First-principles data

1. CaB6 [Pm-3m]: r2SCAN lattice constant a 4.140 Å [lab value: a = 4.152 Å (CaB6 type, 300 K, X-ray diffraction)]
2. monoclinic Ge1 Si4 [C2/m], silicon-site magnesium (site 2 of 4), substituted fraction x = 1/24: PBEsol lattice constant a 6.719 Å, lattice constant b 3.883 Å, lattice constant c 16.22 Å, mean distance from the doped site to its 4 nearest neighbours 2.555 Å, change in volume per atom 1.521 %
3. hexagonal perovskite cesium magnesium trichloride: PBE lattice constant a 7.453 Å, lattice constant c 6.271 Å, density 2.902 g/cm³, mean distance to the nearest neighbour 2.764 Å, mean distance from Cs to its 12 nearest neighbours 3.818 Å [lab value: a = 7.26, c = 6.18 Å (single crystal, single-crystal X-ray diffraction), density = 3.09 g/cm³ (hexagonal, CsNiCl3 type, single crystal, X-ray density)]
4. CoIr [P4/nmm], Mn substituting for Ir (next to 4 Co and 8 Ir), 6.25% Mn: PBE lattice constant a 2.698 Å, lattice constant c 14.05 Å, mean distance from the doped site to its 12 nearest neighbours 2.700 Å, change in volume per atom -0.431 %
5. AlBNP [P3m1]: r2SCAN lattice constant a 3.160 Å, lattice constant c 5.307 Å, density 2.995 g/cm³, mean distance to the nearest neighbour 1.772 Å, shortest distance between two atoms 1.604 Å
6. rhombohedral Bi1 C3 In1 N6 [R3c], bismuth-site silicon, substituted fraction x = 1/4: PBEsol lattice constant a 6.314 Å, lattice constant c 28.68 Å, mean distance from the doped site to its 6 nearest neighbours 1.894 Å, change in volume per atom -4.837 %
7. hexagonal lanthana [P6/mmm]: PBE lattice constant a 6.372 Å, lattice constant c 3.287 Å
8. monoclinic Ge1 N2 O1 Si1 [P2$_{1}$]: PBE lattice constant a 5.410 Å, lattice constant b 5.027 Å, lattice constant c 5.429 Å, density 3.644 g/cm³, mean distance to the nearest neighbour 1.707 Å, β of the conventional cell 116.7 °
9. alpha′-Ag$_{3}$In: PBEsol lattice constant a 4.138 Å, density 10.28 g/cm³, mean distance to the nearest neighbour 2.926 Å, shortest distance between two atoms 2.926 Å [lab value: a = 4.144 Å (diffraction)]
10. rock-salt lanthanum arsenide [Fm$\bar{3}$m], arsenic-site tin, 25% Sn substitution: PBEsol lattice constant a 6.200 Å, mean distance from the doped site to its 6 nearest neighbours 3.100 Å, change in volume per atom 4.479 %
11. orthorhombic Nb1 Si4 W1 [Cmmm]: r2SCAN lattice constant a 4.586 Å, lattice constant b 7.980 Å, lattice constant c 4.584 Å, density 7.704 g/cm³, mean distance to the nearest neighbour 2.648 Å, shortest distance between two atoms 2.648 Å
12. trigonal C4 Hf1 Mo1 Si2 [P3m1], molybdenum-site tungsten, substituted fraction x = 1/4: PBE lattice constant a 3.236 Å, lattice constant c 11.02 Å, mean distance from the doped site to its 4 nearest neighbours 2.033 Å, change in volume per atom 0.067 %
13. Sn9Si [Cm]: PBEsol lattice constant a 7.875 Å, lattice constant b 4.547 Å, lattice constant c 18.78 Å
14. tetragonal Ga2 Zr3 [P4/mbm]: PBE lattice constant a 7.365 Å, lattice constant c 3.697 Å, density 6.841 g/cm³, mean distance to the nearest neighbour 2.729 Å, shortest distance between two atoms 2.581 Å [lab value: a = 7.349, c = 3.692 Å (diffraction)]
15. CdZn2S3 [P3m1], Cu substituting for Zn (site 2 of 4), 1 in 12: PBE lattice constant a 3.946 Å, lattice constant c 19.54 Å, mean distance from the doped site to its 4 nearest neighbours 2.345 Å, change in volume per atom -0.616 %
16. baddeleyite-type titania: PBE lattice constant a 4.854 Å, lattice constant b 4.909 Å, lattice constant c 5.099 Å, β of the conventional cell 100.2 °
17. trigonal cadmium germanium nitride [P3m1], nitrogen-site carbon (next to 1 Ge), 5.56% C substitution: PBEsol lattice constant a 3.272 Å, lattice constant c 5.800 Å, mean distance from the doped site to its nearest neighbour 1.835 Å, change in volume per atom 0.225 %
18. monoclinic Ge7 Si9 [Pm]: PBEsol lattice constant a 7.833 Å, lattice constant b 3.926 Å, lattice constant c 11.74 Å
19. rhombohedral Cu1 In1 S1 Se1 [R3m]: PBE lattice constant a 4.017 Å, lattice constant c 20.11 Å, density 5.131 g/cm³, mean distance to the nearest neighbour 2.443 Å, shortest distance between two atoms 2.338 Å
20. CdZn2S2Te [P3m1], Sb substituting for S (site 1 of 4), 1 in 12: PBEsol lattice constant a 4.043 Å, lattice constant c 20.32 Å, mean distance from the doped site to its 4 nearest neighbours 2.618 Å, change in volume per atom 1.255 %
21. rhombohedral C4 Nb3 Zr1 [R$\bar{3}$m]: PBE lattice constant a 3.202 Å, lattice constant c 31.40 Å
22. CoCu4 [C2/m], Ni substituting for Cu (next to 2 Co and 10 Cu), 12.5% Ni: PBEsol lattice constant a 8.309 Å, lattice constant b 2.469 Å, lattice constant c 6.133 Å, mean distance from the doped site to its 12 nearest neighbours 2.495 Å, change in volume per atom -0.900 %
23. InSc2N3, (10-10) film, about 11 Å thick ({211} on the underlying cubic axes): PBE lattice constant a 3.250 Å, lattice constant b 7.857 Å, mean distance to the nearest neighbour 2.135 Å, height between the outermost atoms 10.16 Å
24. γ-brass Au$_{5}$Cd$_{8}$: PBE lattice constant a 10.12 Å [lab value: a = 10.03 Å]
25. cristobalite-like boron phosphate, phosphorus-site silicon, substituted fraction x = 1/5: PBE lattice constant a 4.474 Å, lattice constant c 6.800 Å, mean distance from the doped site to its 4 nearest neighbours 1.626 Å, change in volume per atom 2.930 %
26. rhombohedral cadmium tin phosphide [R3m]: PBE lattice constant a 4.228 Å, lattice constant c 20.55 Å, density 4.589 g/cm³, mean distance to the nearest neighbour 2.531 Å, shortest distance between two atoms 2.472 Å [lab value: CdSnP2 (chalcopyrite, I-42d): density = 4.86 g/cm³ (from lattice constants)]
27. ScSi2TaO8 [I-4m2], Al substituting for Si (site 1 of 2), 16.7% Al: PBE lattice constant a 6.559 Å, lattice constant c 6.014 Å, mean distance from the doped site to its 4 nearest neighbours 1.740 Å, change in volume per atom 1.239 %
28. orthorhombic H2 Nb1 Sc1 [Pmmm]: PBE lattice constant a 3.069 Å, lattice constant b 3.089 Å, lattice constant c 4.916 Å
29. tetragonal Mg1 O5 Zn4 [I4/mmm], zinc-site copper (site 2 of 2), substituted fraction x = 1/20: r2SCAN lattice constant a 2.996 Å, lattice constant c 21.46 Å, mean distance from the doped site to its 6 nearest neighbours 2.132 Å, change in volume per atom -0.081 %
30. trigonal As2 Sr1 Zn2 [P$\bar{3}$m1], arsenic-site tellurium, substituted fraction x = 1/12: PBE lattice constant a 4.326 Å, lattice constant c 7.293 Å, mean distance from the doped site to its 4 nearest neighbours 2.867 Å, change in volume per atom 2.844 %
31. trigonal S3 Sn2 Te1 [P3m1], sulfur-site chlorine (site 2 of 3), substituted fraction x = 1/12: r2SCAN+D3(BJ) lattice constant a 3.785 Å, lattice constant c 12.31 Å, mean distance from the doped site to its 3 nearest neighbours 2.787 Å, change in volume per atom 1.523 %
32. trigonal Cd1 S1 Se1 Zn1 [P3m1], cadmium-site indium (site 1 of 3), substituted fraction x = 1/9: LDA lattice constant a 3.996 Å, mean distance from the doped site to its 4 nearest neighbours 2.556 Å, change in volume per atom 1.126 %